Computed values

According to rVV10, Si<sub>2</sub>HCl<sub>5</sub> [No. 14] (uniaxially strained by +3.6% along [001], zero transverse strain) (remark: doubtful) has a mean electron mass of 1.98 m_e.
At the GGA-PBEsol level, Pb5CdSeTe5 [P3m1] shows a volume of 31.4 Å³/atom.
At the rVV10 level, C<sub>6</sub>BrI<sub>2</sub>N<sub>3</sub>O<sub>6</sub> [No. 5] shows a volume of 18.0 Å³/atom.
According to MACE-MPA-0 (machine-learned potential), Ge<sub>2</sub>ZnS<sub>2</sub>Te [No. 164] has an energy of formation of -0.20 eV/atom.
At the GGA-PBEsol level, CrTi2HfN4 [Cmmm] (+1% uniaxial strain along [010], other dimensions held) shows a mean distance to the nearest neighbour of 2.107 Å, a shortest distance from Ti to its first shell of neighbours of 2.125 Å and a longest distance from Ti to its first shell of neighbours of 2.142 Å.
At the r2SCAN meta-GGA level, LuCoF<sub>5</sub> [No. 15] shows a volume of 14.2 Å³/atom.
At the WC level, Ti<sub>2</sub>AlC MAX phase [No. 194] (uniaxially strained by +2% along [0001], zero transverse strain) shows a density of states within about 0.2 eV of the Fermi level of 0.360 states/eV per atom.
According to MVS, La<sub>2</sub>Y<sub>4</sub>Li<sub>5</sub>Cd [No. 139] has a density of states within about 0.4 eV of the Fermi level of 1.049 states/eV per atom.
According to vdW-DF-C09, BaAs [No. 194] has a density of states within about 0.2 eV of the Fermi level of 0.867 states/eV per atom, a mean Fermi velocity of 2.811 10⁵ m/s, a shear modulus (Hill average) of 18.27 GPa, a Young's modulus (Hill average) of 47.61 GPa, an elastic constant C11 of 66.88 GPa and an elastic constant C12 of 42.73 GPa.
At the HSE06 hybrid DFT level, YTaGa [No. 129] shows a calculated band gap of 0.00 eV.
According to r2SCAN-L, HfSiO4 [I41/amd] (-1% biaxial strain in the (001) plane) has a volume of 10.6 Å³/atom. Experiment gives unstrained HfSiO4 (I41/amd) a volume of 10.73 Å³/atom (diffraction).
At the r2SCAN+rVV10 level, NbNi<sub>2</sub>Al<sub>8</sub> [No. 71] (+3% biaxial strain parallel to (100)) shows an energy relative to the unstrained cell of 15.58 meV/atom and a mean in-plane stress, positive in tension of 5.506 GPa.
At the HSE06 hybrid DFT level, RhNi7 [Fm-3m] (-1.6% biaxial strain in the (001) plane) shows a density of states within about 0.2 eV of the Fermi level of 0.350 states/eV per atom, a spin polarisation near the Fermi level of -26.11 % and a largest spin moment on one atom of 1.165 μB.
At the vdW-DF-cx level, AlNbO4 [P21212] (+1% biaxial strain in the (100) plane) shows an energy relative to the unstrained cell of 2.167 meV/atom and a mean in-plane stress, positive in tension of 3.308 GPa.
According to r2SCAN+D3(BJ), In<sub>2</sub>SbAsS<sub>6</sub>Se<sub>2</sub> [No. 1] (remark: doubtful: it includes the strain energy of another functional's geometry) has an energy of formation of -0.37 eV/atom.
At the r2SCAN meta-GGA level, PtSbS [No. 198] shows a density of states within about 0.4 eV of the Fermi level of 0.405 states/eV per atom.